First-principles data

According to mBJ, LuScTaNbO8 (space group P2) has a calculated E$_{gap}$ of 4.44 eV.
According to optB86b-vdW, a freestanding sheet of monoclinic tantalum rhenium sulfide TaReS$_{4}$ (space group Pm) (1 layer thick) has a calculated E$_{gap}$ of 1.35 eV.
At the LDA level, monoclinic yttrium scandium gallium nitride YScGa$_{2}$N$_{4}$ (space group P2/m) shows a calculated E$_{gap}$ of 1.29 eV.
At the HSE06@PBE level, monoclinic As$_{2}$PN$_{5}$ (space group Cm) shows a calculated E$_{gap}$ of 3.27 eV.
According to LDA, orthorhombic zinc indium aluminum oxide ZnInAlO$_{4}$ (space group Imma) has a calculated E$_{gap}$ of 2.10 eV.
According to r2SCAN, zinc-blende InAs (space group F-43m) (remark: doubtful: so small a gap may close between the k-points) has a calculated E$_{gap}$ of 0.09 eV. Measurements on it find a band gap of 0.36 eV (sphalerite, at Γ).
At the HSE06 level, a freestanding sheet of hexagonal BP (space group P6$_{3}$/mmc) (2-layer slab) shows a calculated E$_{gap}$ of 0.82 eV. As measured, bulk BP (F-43m) has a band gap of 2.0 eV (298 K).
At the HSEsol level, a (100)-oriented surface of o-HfO$_{2}$ (space group Pca2$_{1}$) (slab thickness = 5.2 Å) (remark: doubtful: the cells may differ in a second way, such as a distortion that only some of them made, so their differences needn't come from the stated change) shows a calculated E$_{gap}$ of 5.57 eV. Measurements on bulk HfO2 (phase not stated) find a band gap of 5.6 eV.
According to HSE06, a freestanding sheet of monoclinic HfSnS$_{2}$Se$_{2}$ (space group Pm) (1 layer thick) (remark: doubtful: the step to a band edge, which was taken from another method's bands, may not hold here) has a calculated E$_{gap}$ of 0.45 eV.
According to r2SCAN+rVV10, a (10-10)-oriented surface of wurtzite GaN (slab thickness = 5.6 Å) has a calculated E$_{gap}$ of 2.08 eV. When bulk GaN (wurtzite, P63mc) is measured, the band gap is 3.4 eV (at Γ).
According to HSE06, the (010) surface of Sn2STe (space group Cm) (6.4 Å film) (remark: doubtful: the step to a band edge, which was taken from another method's bands, may not hold here) has a calculated E$_{gap}$ of 0.45 eV.
At the r2SCAN level, the (10-10) surface of Ti2CN (space group R-3m) (4.3 Å film) shows a calculated E$_{gap}$ of 0.00 eV.
According to HSE06, tetragonal potassium indium telluride KInTe$_{2}$ (space group I4/mcm) has a calculated E$_{gap}$ of 1.74 eV.
According to PBE0@PBE, a (010)-oriented surface of monoclinic zirconium sulfide ZrS$_{2}$ (space group P2$_{1}$/c) (slab thickness = 12.7 Å) has a calculated E$_{gap}$ of 2.39 eV. Experimentally, bulk ZrS2 (phase not stated) has a band gap of 1.7 eV (bulk).
At the HSE06@PBE level, the (110) surface of BN (space group F-43m) (11.5 Å film) shows a calculated E$_{gap}$ of 3.95 eV. Experimentally, bulk BN (zincblende, F-43m) has a band gap of 6.4 eV (300 K).
According to PBE+D3(BJ), a freestanding sheet of rhombohedral ScSbSTe$_{2}$ (space group R3m) (2-layer slab) has a calculated E$_{gap}$ of 0.00 eV.
At the PBEsol level, a (10-11) surface slab of aluminum boride AlB$_{2}$ (t ≈ 12 Å, outermost Al atoms replaced with Zr) shows a calculated E$_{gap}$ of 0.00 eV.
According to HSE06@PBE, a (10-10)-oriented surface of trigonal aluminum gallium nitride Al$_{5}$GaN$_{6}$ (space group P31m) (slab thickness = 14.1 Å) has a calculated E$_{gap}$ of 4.24 eV.
At the PBE+D3(BJ) level, a (11-20)-oriented surface of trigonal Li-Al compound Li$_{5}$Al$_{4}$ (space group P-3m1) (slab thickness = 4.5 Å) shows a calculated E$_{gap}$ of 0.00 eV.
At the PBEsol level, SnWO4 (space group I41md) shows a calculated E$_{gap}$ of 0.00 eV. As measured, SnWO4 (β, P213) has an optical gap of 2.91 eV (powder, microcubes).
According to rev-vdW-DF2, a sheet of Sc2Ge2S5 (space group P-3m1) (1 layer) has a calculated E$_{gap}$ of 1.06 eV.
According to PBEsol, the (10-10) surface of wurtzite CdTe (space group P63mc) (11.8 Å film) has a calculated E$_{gap}$ of 1.37 eV. Experiment gives CdTe (P63mc) a band gap of 1.47 eV (film, UV-Vis absorption).
According to PBE, a (010)-oriented surface of orthorhombic cobalt gold silicide CoAuSi$_{2}$ (space group Pmn2$_{1}$) (slab thickness = 11.0 Å) has a calculated E$_{gap}$ of 0.00 eV.
According to GLLB-SC, β-MgCl$_{2}$ has a calculated E$_{gap}$ of 9.44 eV. In experiments on MgCl2 (R-3m), the band gap is 9.2 eV.